compound & space group & system & functional & remark & result & experiment \\
\hline
cubic double perovskite Sr2AlSbO6 & - & ε_[110] = +1.5%, uniaxial & PET-OMat-S (machine-learned potential) & - & elastic strain energy 2.132 meV atom⁻¹; longitudinal stress in uniaxial tension (+) or compression (−) 3.737 GPa & - \\
AuNi2 & Immm & on the lattice of PtNi2 & PBE & - & total magnetic moment per atom 0.33 μB/atom & - \\
Al2PBr & R3m & - & PBEsol+D3 & - & me* 0.37 m₀ & - \\
BaBiO2Cl & Cmcm & - & LDA & - & harmonic average of the effective mass of holes over crystal directions 2.511 m₀ & - \\
SnSi3O8 & Immm & - & PBEsol & doubtful: two programs disagree under PBEsol & minimum optical phonon frequency ω_min at the Γ point (imaginary modes negative) 94.45 1/cm & - \\
TiSi2O6 & C222 & ordered, space group P2, 67% unlike pairs & PBE & doubtful: it includes the strain energy of another functional's geometry & ΔEf -2.76 eV atom⁻¹ & - \\
Sc2GeSiO7 & Cm & ε_biax = -1.5% in the (001) plane & PBEsol & - & computed lowest direct band-gap energy E_dir 4.689 eV & - \\
Ni2Al5 & I4/mmm & ε_[110] = +1.2%, uniaxial & MACE-MPA-0 (machine-learned potential) & - & elastic strain energy 0.975 meV atom⁻¹; longitudinal stress in uniaxial tension (+) or compression (−) 1.864 GPa & - \\
Ni & - & - & revTPSS & - & total magnetic moment per atom 0.66 μB/atom & saturation moment per atom = 0.6 μB (bulk value) \\
stishovite (SiO2) & - & shear strain of +6.75% between the [001] and [110] directions & HSE06@PBE & - & computed E_gap 7.62 eV & unstrained SiO2 (P42/mnm): optical gap = 8.75 eV (single crystal, 290 K, optical absorption threshold) \\
InBNP & P3m1 & at the lattice parameters of GaBNP & MACE-MPA-0 (machine-learned potential) & - & bulk modulus K 149 GPa & - \\
Zr10MnSnAs4 & I422 & - & PBE & - & maximum local spin moment 2.090 μ_B & - \\
Ag2Au2PF & P4mm & at p = 10 GPa & LDA & - & near-Fermi-level density of states (DOS, window half-width ≈ 0.2 eV) 0.394 states/eV per atom & - \\
Ni2Cu3 & C2/m & - & MACE-MPA-0 (machine-learned potential) & - & isotropic shear modulus μ (Hill approximation) 61.77 GPa; aggregate Young's modulus Y (VRH) 162.9 GPa; ν (Hill average) 0.319; polycrystalline longitudinal elastic wave velocity vl 5.111 km/s; transverse elastic wave velocity in the polycrystal 2.637 km/s; ΘD (elastic) 389.2 K & - \\
GaAl3N4 & Pm & ε_biax = +2.25% in the (001) plane & GW (G₀W₀@PBE) & - & computed E_gap 4.58 eV & Al0.75Ga0.25N (alloy, wurtzite, P63mc): band gap = 5.25 eV (film, 300 K, deep-UV photoluminescence) \\
SrInBi & P63/mmc & - & PET-OMAD-S (machine-learned potential) & without LO-TO splitting & highest Γ-point phonon frequency 139 1/cm & - \\
B82 Ni2In & - & - & PBEsol & - & ΔEf -0.05 eV atom⁻¹ & - \\
TaW3Se6Te2 & Pm & - & r²SCAN & doubtful: it includes the strain energy of another functional's geometry & ΔEf -0.54 eV atom⁻¹ & - \\
Hg4S2SeTe & P1 & ordered, space group P1, 50% unlike pairs & PET-OMat-S (machine-learned potential) & - & average volume per atom 30.3 Å^3/atom & - \\
Fe4CoNi5 & P4/mmm & at the lattice parameters of Fe4CoPt5 & PBEsol & - & computed E_gap 0.00 eV & - \\
Sr2In2AlPb & P3m1 & - & PBE & doubtful & lattice parameter c 8.615 Å & - \\
BaPbHf2O6 & P4/mmm & (001) biaxial strain, ε∥ = -2.4%, ε⊥ = 0 & r2SCAN+SOC & - & me* 0.93 m₀ & - \\
NiAg & P4/mmm & - & TPSS & doubtful: it includes the strain energy of another functional's geometry & ΔEf 0.30 eV atom⁻¹ & - \\
ZrTiSi2 & Pmmm & - & LAK & doubtful: it includes the strain energy of another functional's geometry & ΔEf -0.40 eV atom⁻¹ & - \\
LiBiTi2O6 & R3 & ε_biax = -2% in the (0001) plane & HSE06 & - & computed lowest direct band-gap energy E_dir 4.191 eV & - \\
VCoSi & F-43m & - & r²SCAN & - & average volume per atom 13.0 Å^3/atom & VCoSi (Pnma): volume = 12.23 Å³/atom (293 K, diffraction) \\
Mn3SnC & P-4m2 & - & PBE & - & computed E_gap 0.00 eV & Mn3SnC (Pm-3m): band gap = 0 eV (a metal, no gap) \\
In7P6As & Imm2 & ε_[001] = -1%, uniaxial & GFN1-xTB (tight binding) & - & elastic strain energy 0.366 meV atom⁻¹; longitudinal stress in uniaxial tension (+) or compression (−) -0.435 GPa & - \\
cubic BaZrO3 & Pm-3m & - & WC & - & average volume per atom 14.6 Å^3/atom & volume = 14.73 Å³/atom (diffraction) \\
MnZn3 & P4/mmm & - & WC & - & total magnetic moment per atom 0.00 μB/atom & - \\
TaNbN2 & Pmm2 & - & LDA & - & near-Fermi-level density of states (DOS, window half-width ≈ 0.2 eV) 0.074 states/eV per atom & - \\
GaAl2Sb2As & Imm2 & - & MACE-MPA-0 (machine-learned potential) & - & average volume per atom 27.7 Å^3/atom & - \\